Calculated properties

Within r2SCAN, TcClF3 (space group P-4c2, #116) is found to have a volume of 19.4 Å³ per atom.

CuPS (space group Imm2, #44) was studied in r2SCAN, where its net magnetic moment equals 0.00 μB per atom.

Within r²SCANh, Mg5SeS4 (space group I4/m) is found to have a theoretical band gap of 3.83 eV.

Within r2SCAN, CsAgO2 (space group Cmcm, #63) is found to have a density of 4.68 g/cm³, an energy above competing phases of -39 meV/atom and a cohesive energy of 3.07 eV/atom.

Au3Br2 (space group Cmcm) was studied in r²SCAN+D4, where its density equals 9.45 g/cm³ and its energy above competing phases equals 54 meV/atom.

KTlTe2 (space group I4/mcm, #140) was studied in r2SCAN, where its electronic permittivity by r2SCAN equals 9.30.

Within PBE, LaLuSeS2 (space group Pnma, #62) is found to have a density of 6.13 g/cm³, an energy above competing phases of -8 meV/atom and a cohesive energy of 5.51 eV/atom.

MnPd3Be (space group Pm-3m, #221) was studied in r2SCAN, where its net magnetic moment equals 0.00 μB per atom.

In experiments on Li2GeO3 (Cmc21), the volume is 10.66 Å³/atom (diffraction). Li2GeO3 (space group Cmc21, #36) (compare: structure) was studied in PBEsol, where its volume in PBEsol equals 10.61 Å³ per atom and its formation energy in PBEsol equals -2.015 eV per atom.

Experimentally, MnO2 (P42/mnm) has a volume of 9.21 Å³/atom (diffraction). 1T-MnO2 (space group P-3m1, #164) was studied in r²SCAN+U, where its volume equals 11.1 Å³ per atom.

Within r2SCAN, SrY2BeO5 (space group Ima2, #46) is found to have a formation energy of -3.27 eV per atom.

V2O(PO4)2F2 (space group I4mm, #107) was studied in r²SCAN+U, where its formation energy equals -2.44 eV per atom.

Zn2Sc2(CN2)5 (space group P-1) was studied in PBE, where its net magnetic moment equals 0.00 μB per atom.

Ti2CH (space group Fd-3m, #227) was studied in r2SCAN, where its formation energy equals -0.76 eV per atom.

Ti3Ga (space group Pm-3n, #223) was studied in PBE, where its formation energy equals -0.31 eV per atom.

Within PBE, Y2GeTe (space group I41/amd, #141) is found to have a volume of 27.7 Å³ per atom.

CsRbHgCl4 (space group Ama2) was studied in an optimally tuned hybrid (PBE-based, with a spin-orbit correction), where its theoretical excess of the least direct gap over the band gap, by the optimally tuned hybrid equals 0.00 eV.

Within r²SCAN+U, Ca2MnCrO6 (space group C2/m, #12) is found to have a formation energy of -2.58 eV per atom.

Within r²SCAN, by a search for non-collinear orders, NbMnP (space group P-62m, #189) is found to have a net moment with spins free to turn of 0.00 μB per formula unit.

Within PBE, GaSCl (space group Pmn21, #31) is found to have a density of 2.70 g/cm³, an energy above competing phases of -31 meV/atom and a cohesive energy of 3.29 eV/atom.

Within r2SCAN, Mn8Ir2Pt7Ga2 (space group I4mm) is found to have a formation energy of -0.63 eV per atom.

Cs2PbNiCl6 (space group Fm-3m) was studied in the learned potential PET-OMATPES, at its own relaxed structure and not DFT's, where its volume in a learned potential, at its own relaxed structure equals 29.22 Å³ per atom, its formation energy in a learned potential, at its own relaxed structures equals -1.667 eV per atom and its energy above rivals in a learned potential, at its own relaxed structures equals 28 meV per atom.

Ti2Cd3C (space group P63/mmc, #194) was studied in r2SCAN, where its bulk modulus equals 96 GPa.

Within r²SCAN+U+rVV10, MnO(OH)2 (space group Cm) is found to have a volume of 8.1 Å³ per atom.